When BiClTe (P63mc) is measured, the band gap is 0.7 eV (polar hexagonal layered, optical spectroscopy). Calculations on BiClTe in P6<sub>3</sub>mc, No. 186 (on the r2SCAN+rVV10 structure) with DFT-HSE06 yield a calculated direct gap E<sub>g</sub>^dir of 1.84 eV. Calculations on cubic Ag<sub>3</sub>O<sub>4</sub>P (on the r2SCAN structure) with TASK yield a calculated direct gap E<sub>g</sub>^dir of 1.55 eV. Calculations on BeI<sub>2</sub> in I4<sub>1</sub>/acd, No. 142 with AM05 (remark: it relaxed far from the starting structure) yield a calculated direct gap E<sub>g</sub>^dir of 4.23 eV. Calculations on alpha-O<sub>8</sub>P<sub>2</sub>Sr<sub>3</sub> in R-3m, No. 166 with r2SCAN0 yield a calculated direct gap E<sub>g</sub>^dir of 8.97 eV. With PBE0, we obtain for ISbTe in C2/m, No. 12 a calculated direct gap E<sub>g</sub>^dir of 2.31 eV. Calculations on La<sub>2</sub>O<sub>2</sub>Te in I4/mmm, No. 139 with r2SCAN0 yield a calculated direct gap E<sub>g</sub>^dir of 4.01 eV. As measured, TiS3 (P21/m) has an optical gap of 1.07 eV (at an unstated temperature, from the photocurrent's spectrum, on interconnected ribbons). With LAK, we obtain for TiS3 in P21/m (on the r2SCAN+rVV10 structure) a calculated direct gap E<sub>g</sub>^dir of 0.70 eV. With r2SCAN0, we obtain for MoF5 in C2/m a calculated direct gap E<sub>g</sub>^dir of 3.69 eV. With HSE06, corrected for spin-orbit coupling, we obtain for langbeinite-type Cd<sub>2</sub>O<sub>12</sub>S<sub>3</sub>Tl<sub>2</sub> a calculated direct gap E<sub>g</sub>^dir of 5.82 eV. Calculations on Ga<sub>2</sub>Ru in Fddd, No. 70 with DFT-r2SCAN yield a calculated direct gap E<sub>g</sub>^dir of 1.06 eV. Experimentally, In4Se3 (Pnnm) has a band gap of 0.65 eV. With HSE06+D3, we obtain for In<sub>4</sub>Se<sub>3</sub> in Pnnm, No. 58 a calculated direct gap E<sub>g</sub>^dir of 0.58 eV. With DFT-r2SCAN, we obtain for O<sub>4</sub>WZn in P2/c, No. 13 a calculated direct gap E<sub>g</sub>^dir of 3.30 eV. With r2SCAN0, we obtain for CrP<sub>4</sub> in C2/c, No. 15 a calculated direct gap E<sub>g</sub>^dir of 2.12 eV. Calculations on BaS<sub>5</sub>Sn<sub>2</sub> in Pccn, No. 56 with HSEsol yield a calculated direct gap E<sub>g</sub>^dir of 2.64 eV. In the lab, Li2CO3 (C2/c) shows an optical gap of 7.5 eV (roughly, between 7.1 and 7.6 eV by the onset's assumed shape, at 295 K, by reflection electron energy loss spectroscopy). With DFT-PBE, we obtain for zabuyelite (Li2CO3) in C2/c a calculated direct gap E<sub>g</sub>^dir of 5.26 eV. In the lab, Ba5In4S7Te4 (Imm2) shows a band gap of 2.13 eV (optical absorption edge). With r2SCAN0, we obtain for Ba<sub>5</sub>In<sub>4</sub>S<sub>7</sub>Te<sub>4</sub> in Imm2, No. 44 (on the r2SCAN+rVV10 structure) a calculated direct gap E<sub>g</sub>^dir of 2.97 eV.